DFT results

formula	space group	case	experiment	theory	remark	computed band gap [eV]
2H-CuGaO2	-	-	CuGaO2 (phase not stated): optical gap = 3.6 eV (direct absorption edge, at F and L points)	r²SCAN	-	1.42
Al2PAs	Pm	+0.8% uniaxial strain along [010]	-	HSE06@PBE	-	2.01
TiSn2S6	P-3m1, no. 164	at 3 GPa	-	LDA (VWN)	doubtful: the gap is so narrow that the bands may be crossed or inverted	0.12
Sn2GeSi	P-4m2, no. 115	+1% uniaxial strain along [110]	-	PBE0	-	1.17
MgGeTe3	Pm	+2.4% biaxial strain in the (001) plane, other dimensions held	-	PBE0	-	1.44
2H-GaP	-	-0.8% biaxial strain in the (10-10) plane	GaP (wurtzite, P63mc): band gap = 2.13 eV (nanostructure, 4 K)	LDA	-	1.13
AlH2F	P4/mmm	on the lattice of GaH2F	-	HSE03	-	2.54
In5GaP5Sb	P3m1	-	-	PBEsol	-	0.00
Rb2AgSb	Cmcm, no. 63	-	-	GLLB-SC	-	2.75
wurtzite HgSe	P63mc	-	HgSe (F-43m): band gap = 0.0 eV (zero-gap material)	PBE+D4	-	0.00
BaFe2S3	Cmcm	-1.5% uniaxial strain along [100]	unstrained BaFe2S3 (Cmcm): band gap = 0.16 eV (Arrhenius fit of resistivity)	PBE	doubtful	0.00
Hf2Si2SO7	Cm	+5.4% shear strain between [100] and [010]	-	SCAN	-	3.82
zinc blende BP	-	-2% uniaxial strain along [110]	unstrained BP (F-43m): band gap = 2.0 eV (300 K)	PBEsol	-	0.92
ScInGa2O6	P-3m1, no. 164	-3% biaxial strain in the (10-10) plane, other dimensions held	-	mBJ	-	4.62
Fe3GaBi	R-3m, no. 166	-	-	PBE	-	0.00
CsCl-type MnHg	-	-3% biaxial strain in the (111) plane	unstrained MnHg (Pm-3m): band gap = 0 eV (metallic, no gap)	PBE	-	0.00
ZrPtS2Se2	P2/m, no. 10	-	-	HSE06	-	0.95
BAs	P3m1, no. 156	-	BAs (cubic (zinc blende), F-43m): band gap = 1.82 eV (single crystal, 300 K, UV-visible absorption)	HSE06	-	0.90
Ta2NbSi6	C222	+2.4% uniaxial strain along [010], other dimensions held	-	LDA	-	0.00
Ga3AlN4	P3m1, no. 156	-	Al0.25Ga0.75N (alloy, amorphous): optical gap = 4.1 eV (film, from transmission cutoff near 300 nm, UV-visible transmission)	GW (G0W0 from PBE)	-	3.33
GaAlN2	R3m	at 0.5 GPa	-	HSE06@PBE	-	3.83
In2AsSb	P-4m2, no. 115	-	InAs0.50Sb0.50 (alloy, zinc blende, F-43m): band gap = 0.11 eV (film, 5 K, magneto-infrared transmission)	PBEsol+D3(BJ)+SOC	-	0.00
SiGe	Cm, no. 8	-1.6% biaxial strain in the (001) plane	Si0.5Ge0.5 (alloy, amorphous): optical gap = 1.43 eV (film, hydrogenated a-Si,Ge:H, about 50 at.% Ge, magnetron sputtered, Tauc plot)	HSE06@PBE	-	0.96
Sn4S3Se5	Cm, no. 8	+1% biaxial strain in the (100) plane	-	PBE+D3(BJ)	-	0.55
alpha-MgSO4	-	-1.5% biaxial strain in the (001) plane	-	r²SCAN	-	6.78
ZrHfGeN	R3m, no. 160	-1.5% uniaxial strain along [0001]	-	PBEsol	-	0.00
Bi2MoO6	Cmce, no. 64	at 4 GPa	Bi2MoO6 (aurivillius, Pca21) at ambient pressure: band gap = 2.7 eV	HSE06@PBE	doubtful: the step to a band edge, which was taken from another method's bands, may not hold here	0.62
ScIn2AlO6	R3, no. 146	-	-	B3LYP	-	4.90
ReSSe	P-3m1, no. 164	-	ReSSe (alloy, P-1): optical gap = 1.39 eV (exciton peak in optical absorption)	r2SCAN+D3(BJ)	-	0.00
HfO2	Pnma	-	HfO2 (phase not stated): band gap = 5.68 eV	PBE0	-	6.80
BaCaZr2O6	P4/mmm, no. 123	on the lattice of SrCaZr2O6	-	r²SCAN	-	3.86
In3GaN4	Pm	+1.6% uniaxial strain along [010]	-	PBEsol	doubtful: the gap is so narrow that the bands may be crossed or inverted	0.05